Simulation summary

Within r2SCAN, ordered ReAs1.5P2.5 (P1, no. 1) (remark: doubtful: the gap is so narrow that the bands may be crossed or inverted) is found to have a calculated bandgap of 0.13 eV. Within LDA, CsAgBr2 (R-3m, no. 166) (same cell size and shape as RbAgBr2) is found to have a calculated bandgap of 1.97 eV. Na2Hf2O5 (C2/m, no. 12) (-0.75% uniaxial deformation along [100]) was studied in optB88-vdW, where its calculated bandgap equals 3.53 eV. kesterite CZTSe (I-4, no. 82) (at a pressure of 4.5 GPa) was studied in GW (G₀W₀@r²SCAN), where its calculated bandgap equals 0.44 eV. In experiments on Cu2ZnSnSe4 (kesterite, I-4) at ambient pressure, the band gap is 1.0 eV (approximate value). ZnCd2Hg3Te6 (P3m1, no. 156) was studied in HSE06, where its calculated bandgap equals 0.59 eV. PdPtSi2 (Pmc2_1, no. 26) (same cell size and shape as CoPtSi2) was studied in HSE06, where its calculated bandgap equals 0.00 eV. Zr3ScCd4 (I4mm, no. 107) was studied in rVV10, where its calculated bandgap equals 0.00 eV. Within LDA, CuPt-ordered Ga0.5Al0.5As (under biaxial strain of -0.75% in the (0001) plane) is found to have a calculated bandgap of 0.80 eV. Within SCAN0, Ga2AlSb3 (I-4m2) (+2.4% uniaxial strain along [100]) is found to have a calculated bandgap of 1.35 eV. Hf2CN (Pmma, no. 51) was studied in HSEsol, where its calculated bandgap equals 0.00 eV. Within HSE06, kesterite-type Li2CuPS4 is found to have a calculated bandgap of 3.39 eV. HfRu2Sn (Fm-3m, no. 225) (same cell size and shape as TiRu2Sn) was studied in HSE06 (remark: doubtful), where its calculated bandgap equals 0.41 eV. Within DD-RSH-CAM, gold(I) bromide (Cmme, no. 67) is found to have a calculated bandgap of 2.80 eV. Within r2SCAN, CdZn2Te3 (Cmc2_1, no. 36) is found to have a calculated bandgap of 1.50 eV. Within WC, B2NP (R3m, no. 160) (under biaxial strain of +3% in the (10-10) plane) is found to have a calculated bandgap of 0.00 eV. Within r2SCAN, MgPbCdO2ICl (Cm, no. 8) is found to have a calculated bandgap of 3.23 eV. Mg5ZnO6 (P-3m1, no. 164) was studied in r2SCAN, where its calculated bandgap equals 4.28 eV. Within r²SCAN+rVV10, ordered AuAl0.5Ga0.5S2 (I-4, no. 82) is found to have a calculated bandgap of 0.83 eV. LaB2C2 (P4/mbm, no. 127) was studied in MS-B86bl, where its calculated bandgap equals 0.00 eV. Within DSH, CsKS (P4/nmm, no. 129) is found to have a calculated bandgap of 4.39 eV. Within LDA, 3R-silver aluminate is found to have a calculated bandgap of 1.66 eV. In experiments on it, the band gap is 3.2 eV (3-layer polytype, powder, diffuse reflectance). KBaSb (P4/nmm, no. 129) was studied in HSE06, where its calculated bandgap equals 1.34 eV. Within B3LYP, KCoO2 (P4/nmm, no. 129) (under biaxial strain of -2% in the (001) plane) (remark: not the ground state) is found to have a calculated bandgap of 2.77 eV. Within PBEsol, ScMo5 (C2/m, no. 12) (at a pressure of 12 GPa) is found to have a calculated bandgap of 0.00 eV. Within GW (G₀W₀@HSE06), SrClI (P4/nmm, no. 129) is found to have a calculated bandgap of 6.32 eV. Li5HF4 (R-3m) was studied in HSE06, where its calculated bandgap equals 6.50 eV. Within SOGGA, CaGa2P2O7 (R32, no. 155) is found to have a calculated bandgap of 3.48 eV. Within r2SCAN, TiMoSSe3 (P3m1) (-0.8% biaxial strain in the (0001) plane) is found to have a calculated bandgap of 0.00 eV. Pt3Au6ZnHg2 (Cmm2) was studied in HSE06, where its calculated bandgap equals 0.00 eV. ordered BaO4I0.5Br1.5 (C2, no. 5) was studied in HSE06, where its calculated bandgap equals 2.95 eV. Ga3NPAs (P3m1, no. 156) was studied in rev-vdW-DF2, where its calculated bandgap equals 0.00 eV. Bi2AsPSe8 (P1, no. 1) was studied in HSE06+D3(BJ), where its calculated bandgap equals 0.91 eV.